According to r2SCAN, trigonal Hg3S2Te (space group P3m1) (remark: without LO-TO splitting) has a highest zone-center phonon frequency of 269 cm⁻¹.
According to PBEsol, InGaBP3 (space group P3m1) (-2% uniaxial strain along [0001]) (remark: without LO-TO splitting) has a highest zone-center phonon frequency of 742 cm⁻¹.
According to PBEsol, hexagonal Ni2Ti3Zn3 (space group P-62m) (remark: without LO-TO splitting) has a highest zone-center phonon frequency of 261 cm⁻¹.
According to r2SCAN, MgZnSe2 (space group Pmn21) (remark: without LO-TO splitting) has a highest zone-center phonon frequency of 315 cm⁻¹.
Experimentally, unstrained O2Si (P42/mnm) has a highest zone-centre phonon of 966.2 cm⁻¹ (Raman). At the r2SCAN+D3(BJ) level, orthorhombic O2Si (space group C222_1) (ε_[001] = +4.5%, uniaxial) (remark: doubtful: the cell's symmetry or starting geometry may have kept it from a lower structure; without LO-TO splitting) shows a highest zone-center phonon frequency of 1267 cm⁻¹.
At the PBEsol level, rhombohedral CdPb3STe3 (space group R3m) (remark: without LO-TO splitting) shows a highest zone-center phonon frequency of 187 cm⁻¹.
According to r2SCAN+D3(BJ), rhombohedral BNbSe (space group R-3m) (remark: without LO-TO splitting) has a highest zone-center phonon frequency of 667 cm⁻¹.
At the PBEsol level, tetragonal Cs2MgS4Si (space group I-42m) (remark: without LO-TO splitting) shows a highest zone-center phonon frequency of 496 cm⁻¹.
At the PBEsol level, rhombohedral Fe2IKO6 (space group R3) (remark: without LO-TO splitting) shows a highest zone-center phonon frequency of 669 cm⁻¹.
At the PBEsol level, HfZr2SiC4 (space group P3m1) (+1.5% biaxial strain in the (11-20) plane, other dimensions held) (remark: without LO-TO splitting) shows a highest zone-center phonon frequency of 719 cm⁻¹.
When CO3Sr (Pnma) is measured, the highest zone-centre phonon is 1546 cm⁻¹ (298 K, Raman spectroscopy). At the PBEsol level, orthorhombic CO3Sr (space group Ama2) (remark: without LO-TO splitting) shows a highest zone-center phonon frequency of 1527 cm⁻¹.
As measured, In2S3 (beta, I41/amd) has a highest zone-centre phonon of 368 cm⁻¹ (300 K, Raman). At the PET-OMat-S (machine-learned potential) level, monoclinic In2S3 (space group C2/m) (remark: without LO-TO splitting) shows a highest zone-center phonon frequency of 293 cm⁻¹.
At the PET-OMat-S (machine-learned potential) level, orthorhombic N4TaTiZr2 (space group Pmm2) (remark: without LO-TO splitting) shows a highest zone-center phonon frequency of 567 cm⁻¹.
According to PET-OMat-S (machine-learned potential), hexagonal HgKPRb (space group P6_3mc) (remark: without LO-TO splitting) has a highest zone-center phonon frequency of 153 cm⁻¹.
At the PBEsol level, tetragonal ordered Hf0.25Ti0.75GaSb (space group I4mm) (remark: without LO-TO splitting) shows a highest zone-center phonon frequency of 257 cm⁻¹.
At the r2SCAN level, orthorhombic Ge2O6Sn (space group Ima2) (keeping the SnSi2O6 lattice) (remark: without LO-TO splitting) shows a highest zone-center phonon frequency of 1057 cm⁻¹.